Calculated properties

formula; space group; expt.; theory; remark; result
NiTa2O6; Pbcn; -; derived from displacements and Berry phases for the dielectric response (r2SCAN+U); -; mean polar phonon frequency 118 cm^-1
YMg3N3; P63/mmc; -; Meep, on r2SCAN with the gap of HSE06; -; "wire-grid PER at 193 nm 37.0 dB; 193 nm transmittance as a wire-grid polarizer 24 %"
Li2CuTiO4; C2/m; -; r2SCAN+U; without LO-TO splitting; highest Γ-point phonon frequency 643 cm^-1
BaCd2As2; I4/mmm; BaCd2As2 (P-3m1): band gap = 0.73 eV (powder, photoluminescence); HSEsol; -; theoretical bandgap energy 0.27 eV